Calculated properties

When α-quartz O2Si (P3221, no. 154) is calculated with non-SCC DFTB (tight binding), the volume per atom is 12.3 Å³/atom. When it is measured, the volume is 12.56 Å³/atom (diffraction).